* cubic MoMn2Al (space group Fm-3m, no. 225): HSE (remark: doubtful) electronic density of states near the Fermi level (within about 0.2 eV) 0.370 states/eV per atom, spin polarization near the Fermi level -38.59 %, max. atomic spin moment ms 3.814 μ_B
* orthorhombic TaB (space group Cmcm, no. 63), +1.5% [001] uniaxial strain: PBEsol+SOC electronic density of states near the Fermi level (within about 0.2 eV) 0.200 states/eV per atom, average vF 5.987 10⁵ m/s
* tetragonal HfNb2Mn3 (space group P4/mmm, no. 123): LDA electronic density of states near the Fermi level (within about 0.2 eV) 0.751 states/eV per atom, max. atomic spin moment ms 0.000 μ_B, spin polarization near the Fermi level -11.19 %
* orthorhombic PdAuCuIn (space group Pmmm, no. 47): HSEsol+SOC electronic density of states near the Fermi level (within about 0.2 eV) 0.310 states/eV per atom, average vF 8.756 10⁵ m/s
* hexagonal RuNi2Cu (space group P-6m2, no. 187), uniaxial ε_[1-100] = -2.25%, ε⊥ = 0: OFR2 electronic density of states near the Fermi level (within about 0.2 eV) 1.049 states/eV per atom, average vF 3.258 10⁵ m/s
* CaZnPtGe2 (space group I-4m2): GGA-PBEsol electronic density of states near the Fermi level (within about 0.2 eV) 0.335 states/eV per atom, polarization-averaged intraband plasma energy 4.932 eV, free-carrier plasma energy in the ab plane 4.869 eV, ħω_p,c 5.055 eV, ρ0λ averaged over transport directions 15.18 10⁻¹⁶ Ω m², ρλ perpendicular to the c-axis 15.94 10⁻¹⁶ Ω m²
* Au, (111) plane strained biaxially by +1.5%: N12 electronic density of states near the Fermi level (within about 0.2 eV) 0.279 states/eV per atom, average vF 13.72 10⁵ m/s, polarization-averaged intraband plasma energy 8.936 eV, free-carrier plasma energy in the ab plane 8.907 eV, ħω_p,c 8.993 eV, ρ0λ averaged over transport directions 8.557 10⁻¹⁶ Ω m²; vs experiment: unstrained Au (Fm-3m): plasma energy 8.45 eV (Drude fit to optical data), plasma energy 9.01 eV (unscreened Drude value), plasma energy 8.6 eV (Drude model)
* cubic ScCuCoGa (space group F-43m, no. 216), in the ScIrCoGa lattice: PBEsol+SOC electronic density of states near the Fermi level (within about 0.2 eV) 0.758 states/eV per atom, max. atomic spin moment ms 0.162 μ_B, maximum absolute local orbital moment 0.013 μ_B
* rhombohedral Si2Te3 (space group R-3m, no. 166), in the Ge2Te3 lattice: r²SCAN+rVV10 electronic density of states near the Fermi level (within about 0.2 eV) 0.431 states/eV per atom
* RhP (space group Pnma): rev-vdW-DF2 electronic density of states near the Fermi level (within about 0.2 eV) 0.507 states/eV per atom
* monoclinic HfMo2Se5Te (space group Cm, no. 8): mTASK electronic density of states near the Fermi level (within about 0.2 eV) 0.129 states/eV per atom
* LaTi2Zn (space group P4/mmm): GGA-PBEsol (remark: doubtful) electronic density of states near the Fermi level (within about 0.2 eV) 0.879 states/eV per atom, ħω_p,c 2.546 eV
* hexagonal Sc2AlN (space group P63/mmc, no. 194): r²SCAN electronic density of states near the Fermi level (within about 0.2 eV) 0.519 states/eV per atom
* tetragonal TiCoSi (space group P4/nmm, no. 129): r²SCAN+rVV10 electronic density of states near the Fermi level (within about 0.2 eV) 0.743 states/eV per atom
* tetragonal ZrMo2B2 (space group I4/mmm, no. 139), in the ZrV2B2 lattice: LDA (VWN) electronic density of states near the Fermi level (within about 0.2 eV) 0.290 states/eV per atom
* SrCuSb (space group P-6m2): r²SCAN electronic density of states near the Fermi level (within about 0.2 eV) 0.218 states/eV per atom, average vF 3.681 10⁵ m/s, polarization-averaged intraband plasma energy 1.834 eV, free-carrier plasma energy in the ab plane 2.036 eV, ħω_p,c 1.343 eV, ρ0λ averaged over transport directions 68.46 10⁻¹⁶ Ω m²
* tetragonal In2N (space group I41/amd, no. 141), in the Sc2N lattice: r²SCAN electronic density of states near the Fermi level (within about 0.2 eV) 0.417 states/eV per atom
* tetragonal RhNiHg2 (space group P4/mmm, no. 123): LDA electronic density of states near the Fermi level (within about 0.2 eV) 0.308 states/eV per atom, average vF 5.884 10⁵ m/s
* tetragonal CaPt2B2C (space group I4/mmm, no. 139): GGA-PBEsol electronic density of states near the Fermi level (within about 0.2 eV) 0.148 states/eV per atom, Hill-averaged shear modulus GH 74.00 GPa, Hill-averaged Young's modulus 197.0 GPa, C11 272.5 GPa, C12 163.4 GPa, C13 141.3 GPa
* rhombohedral SrNiCuZn (space group R3m, no. 160): r²SCAN+SOC electronic density of states near the Fermi level (within about 0.2 eV) 0.484 states/eV per atom
* hexagonal HfTaN2 (space group P63/mmc, no. 194): LDA+SOC (remark: doubtful) electronic density of states near the Fermi level (within about 0.2 eV) 0.427 states/eV per atom
* ZrSi2 (space group Cmcm), at 9 GPa: GGA-PBEsol electronic density of states near the Fermi level (within about 0.2 eV) 0.194 states/eV per atom
* tetragonal NiInSn (space group I4/mmm, no. 139): GGA-PBEsol electronic density of states near the Fermi level (within about 0.2 eV) 0.397 states/eV per atom, Hill-averaged shear modulus GH 41.26 GPa, Hill-averaged Young's modulus 107.0 GPa, C11 140.8 GPa, C12 59.31 GPa, C13 49.66 GPa
* trigonal Co2Zn2Si (space group P-3m1, no. 164), in the Co2Al2Si lattice: MS2 electronic density of states near the Fermi level (within about 0.2 eV) 0.557 states/eV per atom
* orthorhombic La2ZrTiGe2 (space group Immm, no. 71): GGA-PBEsol electronic density of states near the Fermi level (within about 0.2 eV) 1.343 states/eV per atom
* orthorhombic Ca2NiPtIn4 (space group Amm2, no. 38): GGA-PBEsol electronic density of states near the Fermi level (within about 0.2 eV) 0.421 states/eV per atom, Hill-averaged shear modulus GH 33.20 GPa, Hill-averaged Young's modulus 86.16 GPa, VRH Poisson's ratio 0.298, longitudinal wave velocity of the polycrystalline aggregate 3.877 km/s, transverse wave speed cT in a polycrystalline solid 2.081 km/s
* hexagonal Ti2Sn (space group P63/mmc, no. 194), external pressure of 4 GPa: r²SCAN+SOC (remark: doubtful: the average over energy may be far from the value at the Fermi level itself, and can even change the other way) electronic density of states near the Fermi level (within about 0.2 eV) 0.442 states/eV per atom
* tetragonal BaRuNiAs2 (space group I-4m2, no. 119): GGA-PBEsol electronic density of states near the Fermi level (within about 0.2 eV) 0.784 states/eV per atom, Hill-averaged shear modulus GH 42.11 GPa, Hill-averaged Young's modulus 108.1 GPa, C11 145.4 GPa, C12 50.38 GPa, C13 64.46 GPa
* rhombohedral Sc2ZnAl3 (space group R-3m, no. 166): HSE03+SOC electronic density of states near the Fermi level (within about 0.2 eV) 0.581 states/eV per atom
* tetragonal NbRhNi (space group I4mm, no. 107), in the NbRhAu lattice: GGA-PBEsol electronic density of states near the Fermi level (within about 0.2 eV) 0.679 states/eV per atom, average vF 2.985 10⁵ m/s, polarization-averaged intraband plasma energy 3.680 eV, free-carrier plasma energy in the ab plane 3.878 eV, ħω_p,c 3.247 eV, ρ0λ averaged over transport directions 14.25 10⁻¹⁶ Ω m²
* tetragonal Sn4Pb (space group I4/m, no. 87): r²SCAN (remark: doubtful) electronic density of states near the Fermi level (within about 0.2 eV) 0.463 states/eV per atom
* NiCu (space group Pm-3m): r²SCAN electronic density of states near the Fermi level (within about 0.2 eV) 1.385 states/eV per atom, average vF 2.058 10⁵ m/s, spin polarization near the Fermi level -70.12 %, max. atomic spin moment ms 0.235 μ_B